First-principles data

Calculations on TaNb2C3 (space group Immm) with PET-OMat-S (machine-learned potential) yield a V/N of 11.4 Å³ per atom.
With DFT-PBEsol, we obtain for Ba3SrNb2O9 (space group P63/mmc) (+1.5% uniaxial strain along [1-100]) a V/N of 16.5 Å³ per atom. In experiments on unstrained Ba3SrNb2O9 (P63/mmc), the volume is 16.33 Å³/atom (diffraction).